crystal; space group; case; method; remark; result; observed
Sr3HfMn2O9; P4/mmm; on the lattice of Sr3HfTi2O9; PBE; -; highest spin magnetic moment among all atomic sites 2.794 μB; -
LiBiNF; R3m; -; PET-MAD-S 1.6+D3(BJ) (machine-learned potential); -; volume 14.2 Å3/atom; -
SnSi5Ge6; C2; -; r2SCAN; -; lowest Γ-point phonon frequency excluding acoustic modes (imaginary reported as negative) 82.32 1/cm; -
rock-salt VC; -; -; GFN1-xTB (tight binding); -; volume 8.8 Å3/atom; volume 9.14 Å³/atom (diffraction)
SICl; R-3; -; PBEsol; -; calculated Eg 1.32 eV; -
CoSO4; Cmcm; spins alternating (001) planes; r2SCAN+rVV10; doubtful: it includes the strain energy of another functional's geometry; energy relative to the ferromagnetically initialized state -8.83 meV per Co atom; -
ZrWC2; P4/mmm; -; PBE; -; ΔEf -0.36 eV atom⁻¹; -
ε-Ti2N; P42/mnm; -1.5% uniaxial strain along [100]; GFN1-xTB (tight binding); -; volume 12.4 Å3/atom; unstrained Ti2N (P42/mnm): volume 12.37 Å³/atom (diffraction)
As2Sb2SeTe5; Pm; -1% biaxial strain in the (001) plane; GW (G0W0 from PBE); doubtful: the k-points may have missed a band edge, or a crossing of bands; calculated smallest direct gap 0.300 eV; -
In4PAs2Sb; Pm; -; PBE; -; bulk modulus 47 GPa; -
marcasite-type RuAs2; Pnnm; at 8 GPa; PBE; -; lowest Γ-point phonon frequency excluding acoustic modes (imaginary reported as negative) 128.8 1/cm; -
W2MoSi4Ge2; C2; -2.4% biaxial strain in the (001) plane; PET-OMAD-S (machine-learned potential); -; volume 13.4 Å3/atom; -
NiPtAl5; R3m; -; PET-OMat-S (machine-learned potential); -; lowest Γ-point phonon frequency excluding acoustic modes (imaginary reported as negative) 50.84 1/cm; -
ordered PbS0.75Se0.25; R-3m; -; r2SCAN; -; calculated smallest direct gap 0.751 eV; -
CsCl-type RuAl; -; -; PBEsol; -; "isotropically averaged Drude plasma energy 7.839 eV; orientation-averaged ρλ product 5.593 10⁻¹⁶ Ω m²; VRH Poisson's ratio 0.276; longitudinal sound velocity vl (polycrystalline) 6.830 km/s; transverse sound velocity vt of the polycrystalline aggregate 3.801 km/s; θD from elastic constants 533.5 K"; Poisson's ratio 0.28 (polycrystal, experimental column of Table 8)
NbZrSn2O8; P-4m2; on the lattice of NbZrTi2O8; PBEsol; doubtful; density of electronic states g(E) within roughly 0.4 eV on either side of the Fermi level 0.239 states/eV per atom; -